Computed values

crystal & symmetry & case & experimental value & theory & result \\
\hline
zircon-type ScPO$_{4}$ & - & under uniaxial strain of +1.5% in the [110] direction & unstrained ScPO4 (I41/amd): volume = 10.50 Å³/atom (diffraction) & PET-OMat-S (machine-learned potential) & volume per atom 11 Å3/atom \\
TaMo$_{3}$S$_{4}$Se$_{4}$ & #156 & -1% biaxial strain parallel to (0001) & - & LDA & DOS near E$_{F}$ (about ±0.4 eV) 0.221 states/eV per atom \\
CrOBr & - & sheet & - & r2SCAN & net spin moment 1.0 Bohr magnetons per atom \\
MgGeSi2N4 & I-4 & at 8 GPa & - & r2SCAN & volume per atom 11 Å3/atom \\
TaCoAl$_{2}$ & #69 & +1.6% [010] uniaxial strain, lateral dimensions fixed & - & PBEsol & DOS near E$_{F}$ (about ±0.4 eV) 0.926 states/eV per atom; maximum site-projected spin moment 1.074 Bohr magnetons; E$_{strained}$ − E$_{unstrained}$ 3.163 meV atom⁻¹; applied uniaxial stress (σ > 0 for tension) 4.347 GPa \\
K$_{5}$LiSe$_{3}$ & #189 & at 2 gigapascals & - & PBE & (V − V$_{0}$)/V$_{0}$ -12.16 % \\
BaSi$_{2}$ & #191 & - & BaSi2 (Pnma): formation enthalpy = -140 kJ/mol (powder, Knudsen effusion vapour pressures) & PBEsol & formation energy per atom -0.4 eV/atom \\
BN & #194 & - & BN (hexagonal (h-BN), P63/mmc): smallest direct gap = 6.4 eV (film, 300 K, photocurrent spectroscopy) & HSE03 & calculated smallest valence-to-conduction band gap at the same k-point 4.690 eV \\